PbFe<sub>2</sub>SnO<sub>6</sub> [No. 146] by PBE -> directionally averaged hole effective mass (harmonic mean) 1.741 m₀, G<sub>H</sub> 44.11 GPa, polycrystalline Young's modulus (Hill) 117.5 GPa, stiffness matrix element C11 219.5 GPa, stiffness matrix element C12 103.7 GPa
B2 NiAl [No. 221] by MS2 -> cell volume per atom 12 Å³ per atom; vs measured: volume = 11.96 Å³/atom (diffraction)
PdFeCo3Ni3 [P4mm] by PBE -> cell volume per atom 12 Å³ per atom
HfWCrC<sub>3</sub> [No. 156] by PBE -> mass density 11.79 g/cm3, nearest-neighbor distance averaged over all atoms 2.164 Å, lattice parameter a 3.145 Å, c-axis length 7.405 Å, mean distance between the chromium site and the 6 closest atoms 2.128 Å
GaBNP [No. 156], at 4 GPa by vdW-DF-C09 -> cell volume per atom 12 Å³ per atom
Ba<sub>2</sub>ZrNbO<sub>6</sub> [No. 123] by r2SCAN -> cell volume per atom 14 Å³ per atom
SiC [P-6m2], +3.6% biaxial strain in the (0001) plane by rev-vdW-DF2 -> ε<sub>⊥</sub> (normal to the (0001) plane) -0.971 %
HfNb<sub>2</sub>N<sub>3</sub> [No. 12] by r2SCAN -> DOS within ~0.4 eV of E<sub>F</sub> 0.292 states/eV per atom
CuGeSeTe [No. 123] by PET-OMat-S (machine-learned potential) (remark: without LO-TO splitting) -> highest Γ-point phonon frequency 129 cm⁻¹
SnGe<sub>3</sub>SSe<sub>3</sub> [No. 6], +1.2% [010] uniaxial strain by rev-vdW-DF2 -> maximum distance from Ge to its first-shell neighbors 2.632 Å, avg. transverse strain ε<sub>T</sub> -0.498 %
WMoO6 [P4/mmm] by PET-MAD-S 1.6 (machine-learned potential) -> compression modulus 219 GPa
HfZrVN<sub>3</sub> [No. 44], (001) plane strained biaxially by +2% by PBEsol -> maximum distance from N to its first-shell neighbors 2.265 Å, ε<sub>⊥</sub> (normal to the (001) plane) -1.450 %
In<sub>2</sub>AlN<sub>3</sub> [No. 36], (001) plane strained biaxially by +1% by SevenNet-0 (machine-learned potential) -> elastic strain energy 2.418 meV/atom, mean in-plane stress σ<sub>∥</sub> (positive = tensile) 2.716 GPa
SrTiO<sub>3</sub> [No. 38], +3% [001] uniaxial strain by PBE -> cell volume per atom 13 Å³ per atom; vs measured: unstrained SrTiO3 (Pm-3m): volume = 11.85 Å³/atom (diffraction)
Be<sub>10</sub>ZnCdO<sub>12</sub> [No. 1], (010) plane strained biaxially by +3% by PBE -> cell volume per atom 8 Å³ per atom
FeMn2CSn [P4/mmm] by PBE -> heat of formation 0.0 eV atom⁻¹
MnCo7 [Cmm2], +3% uniaxial strain along [100] by MACE-MPA-0 (machine-learned potential) -> cell volume per atom 11 Å³ per atom
K<sub>2</sub>AgI<sub>3</sub> [No. 164] by PET-MAD-S 1.6 (machine-learned potential) -> G<sub>H</sub> 4.96 GPa, polycrystalline Young's modulus (Hill) 13.58 GPa, stiffness matrix element C11 20.76 GPa, stiffness matrix element C12 16.71 GPa, stiffness matrix element C13 13.26 GPa, stiffness matrix element C33 27.06 GPa
GaNbC<sub>2</sub> [No. 186] by PBEsol -> heat of formation 0.4 eV atom⁻¹
SrPtSb [P-6m2], +0.75% biaxial strain in the (0001) plane by PBE -> cell volume per atom 28 Å³ per atom
BaSr2O3 [P-3m1], -3% uniaxial strain along [0001], other dimensions held by PBEsol -> elastic strain energy 8.324 meV/atom, uniaxial tensile stress (negative in compression) -4.673 GPa
ordered Sn<sub>0.0625</sub>Ge<sub>0.5625</sub>Si<sub>0.375</sub> [No. 156], (0001) plane strained biaxially by -2.4% by PBE -> computed bandgap energy 0.0 eV
NbO<sub>2</sub> [No. 88], -2.4% [001] uniaxial strain by r2SCAN -> lattice parameter a 9.767 Å, c-axis length 5.848 Å, mass density 5.948 g/cm3, nearest-neighbor distance averaged over all atoms 1.956 Å, shortest O nearest-neighbour distance 1.930 Å, maximum distance from O to its first-shell neighbors 2.157 Å; vs measured: unstrained NbO2 (tetragonal, I41/a): density = 5.9 g/cm³ (theoretical density)
VAlSi2S2 [P4mm] by PBEsol -> DOS within ~0.2 eV of E<sub>F</sub> 0.576 states/eV per atom